Computed values

According to DFT (PBE), ordered GeS0.5Se0.5 (No. 166) has a polycrystalline shear modulus in the Voigt-Reuss-Hill approximation of 47.10 GPa, an E_VRH of 112.5 GPa, an elastic stiffness c11 of 120.1 GPa, an elastic stiffness c12 of 25.41 GPa, an elastic stiffness c13 of 38.69 GPa and an elastic stiffness c33 of 105.6 GPa. According to DFT (LDA), PdNiGeSi (No. 6) has a theoretical VBM–CBM gap of 0.0 eV. At the GW (G0W0@PBE) level, cesium calcium hydride (No. 221) shows a theoretical VBM–CBM gap of 5.3 eV. At the PET-MAD-S 1.6 (machine-learned potential) level, silver (at p = 4.5 GPa) shows a V/N of 17 Å^3/atom. As measured, Ag (Fm-3m) at ambient pressure has a volume of 17.05 Å³/atom (293 K, diffraction). According to PBE+D3, tin dioxide (No. 87) has a theoretical direct gap Eg,dir of 2.024 eV. In the lab, SnO2 (P42/mnm) shows a band gap of 3.5 eV (approximate). According to DFT (PBE), AlB3N2As2 (No. 156) (at p = 1 GPa) has a density of states N(E) averaged over approximately EF ± 0.2 eV of 0.153 states/eV per atom. According to PBE+U, potassium trivanadate (No. 11) has a V/N of 15 Å^3/atom. At the DFT (PBE) level, Y2GeSiO7 (No. 8) (biaxially strained by -0.75% in the (010) plane) (remark: doubtful) shows a harmonic average of the effective mass of holes over crystal directions of 3.140 m₀. At the revPBE level, CsNaF2 (R-3m) (+1.5% biaxial strain in the (0001) plane) shows a V/N of 22 Å^3/atom. At the DFT (PBE) level, Lu2CaS4 (No. 227) shows a static dielectric constant ε0 of 13. At the MACE-MPA-0 (machine-learned potential) level, CoNiGeSi (No. 4) shows a V/N of 12 Å^3/atom. At the HSE06@PBE level, In2SeS (P-6m2) shows a theoretical direct gap Eg,dir of 1.071 eV. According to DFT (PBEsol), LiNb2O5 (No. 65) (+2.25% [010] uniaxial strain) has a V/N of 12 Å^3/atom. According to SevenNet-0 (machine-learned potential), NiCuAl2 (No. 8) has a wavenumber of the lowest-lying optical phonon at the Brillouin zone centre (negative if imaginary) of 111.7 cm-1. According to WC, Ag2AlGaS4 (I-4) has an electron band mass of 0.18 m₀. According to DFT (PBEsol), 10H-silicon carbide (No. 156) (ε_biax = +3.6% in the (0001) plane, all other strains zero) has a wavenumber of the lowest-lying optical phonon at the Brillouin zone centre (negative if imaginary) of 89.14 cm-1 and a one-third of the trace of the high-frequency dielectric tensor of 7.409. Experimentally, unstrained SiC (α) has an electronic permittivity of 6.7 (from n squared). According to SevenNet-0 (machine-learned potential), In2AlP2As (No. 156) (biaxially strained by +3% in the (0001) plane) has a strain energy Es of 15.71 meV per atom and an average in-plane stress (σxx + σyy)/2 (tensile > 0) of 3.213 GPa. According to DFT (PBEsol), Ge2N2O (No. 36) has a static dielectric constant ε0 of 8. At the DFT (PBE) level, CdGeNSb (No. 156) shows a wavenumber of the lowest-lying optical phonon at the Brillouin zone centre (negative if imaginary) of 57.15 cm-1. According to DFT (r2SCAN), CrZrO3 (No. 62) (remark: not the ground state) has a magnetic moment of 0.8 μB/atom. According to DFT (PBEsol), Al4P3As (I-42m) has a wavenumber of the lowest-lying optical phonon at the Brillouin zone centre (negative if imaginary) of 119.6 cm-1, a one-third of the trace of the high-frequency dielectric tensor of 8.620 and a n_avg (long-wavelength limit, mean over directions) of 2.936. According to DFT (PBE), Ta6V3Fe3C2 (Imm2) has a V/N of 14 Å^3/atom. At the rev-vdW-DF2 level, TiSiCSn (No. 160) shows a mass density of 5.162 g/cc, a mean nearest-neighbour (NN) spacing of 2.224 angstrom, a unit-cell parameter a of 3.165 angstrom, a cell parameter along the c axis of 45.99 angstrom and an avg. 1NN shell distance (Ti site) of 2.682 angstrom. According to PET-OMAD-S (machine-learned potential), ordered Hf0.375Ti0.625N (No. 47) (-0.8% [100] uniaxial strain) has a V/N of 10 Å^3/atom. At the DFT (r2SCAN) level, NaMnBi (No. 129) shows a mass density of 6.063 g/cc, a mean nearest-neighbour (NN) spacing of 2.998 angstrom, a unit-cell parameter a of 4.537 angstrom, a cell parameter along the c axis of 7.635 angstrom and a mean distance between the sodium site and the 8 closest atoms of 3.373 angstrom. When it is measured, a = 4.571, c = 7.743 Å (neutron powder diffraction). At the DFT (LDA) level, NiCu2Hg (No. 123) (remark: without LO-TO splitting) shows a highest Γ-point phonon frequency of 233 cm-1. At the hybrid DFT (HSE06) level, BN (F-43m) shows a theoretical VBM–CBM gap of 5.8 eV. Experiment gives it a band gap of 6.4 eV (zincblende, 300 K). At the DFT (PBEsol) level, ordered SnS0.5Te0.5 (No. 166) shows a K0 of 53 GPa. According to PET-MAD-S 1.6+D3(BJ) (machine-learned potential), ordered W0.5Mo0.5SSe (No. 187) (+1.5% [1-100] uniaxial strain) has a strain energy Es of 2.852 meV per atom and a uniaxial stress σ (positive in tension) of 3.057 GPa. According to DFT (PBEsol), a 2D sheet of gallium selenide (both in-plane lattice constants changed by -0.8%) has a mean nearest-neighbour (NN) spacing of 2.451 angstrom, a thickness d from the bottommost to the topmost atom of 4.838 angstrom, a minimum first-shell distance around Se of 2.461 angstrom and a longest Se–neighbour distance in the first coordination sphere of 2.461 angstrom. According to vdW-DF-cx, cubic potassium aluminate has a theoretical VBM–CBM gap of 3.1 eV. At the DFT (PBE) level, In2NP (No. 156) shows a wavenumber of the lowest-lying optical phonon at the Brillouin zone centre (negative if imaginary) of 60.65 cm-1.